With revTPSS, we obtain for YNi2B2C (I4/mmm) a density of states within about 0.2 eV of the Fermi level of 0.501 states/eV per atom. With BEEF-vdW, we obtain for CdAsP (C2) (remark: doubtful) a hole mass (harmonic mean over directions) of 0.707 m_e. With sX-LDA, we obtain for HfPtO4 (Cmmm) (input structure: Cmmm, No. 65) a calculated smallest direct gap of 2.088 eV. Calculations on AgAl3 (Pmmn) with PBEsol yield a volume of 16.2 Å³ per atom. Calculations on AgCo2AlTe4 (I-42m) with HSE06 (remark: not the ground state; doubtful: it relaxed to a cell whose proportions differ from the given one's by over 8%) yield a calculated band gap of 0.00 eV. With HSE06, we obtain for HfRuGa2 (Cmcm) a calculated band gap of 0.00 eV. With HSE06, we obtain for pyrochlore Ca2Ta2O7 (ε_biax = -1% in the (001) plane) a volume of 12.8 Å³ per atom. When unstrained Ca2Ta2O7 (Fd-3m) is measured, the volume is 12.67 Å³/atom (diffraction). With PBEsol, we obtain for Tl2BiO5 (C2/c) (uniaxial [100] strain of -1.5%) a volume of 15.2 Å³ per atom. With vdW-DF3-opt2, we obtain for Sc6C2N (C2/m) (same cell size and shape as Y6C2N) a density of states within about 0.2 eV of the Fermi level of 1.268 states/eV per atom. Calculations on NbVF6 (I4/mmm) with PBEsol yield a magnetic moment of 0.00 μB per atom. With LDA, we obtain for Ni2In-type Mn2Sn (P6_3/mmc) (ferromagnetic) a magnetic moment of 1.76 μB per atom. As measured, Mn2Sn (P63/mmc) has a saturation moment per atom of 0.9 μB. With HSE06+D3, we obtain for Sn2PtS3Se3 (P3m1) (ε_biax = +1.6% in the (0001) plane) a calculated smallest direct gap of 1.933 eV, an energy relative to the unstrained cell of 5.893 meV/atom and a mean in-plane stress, positive in tension of 2.530 GPa.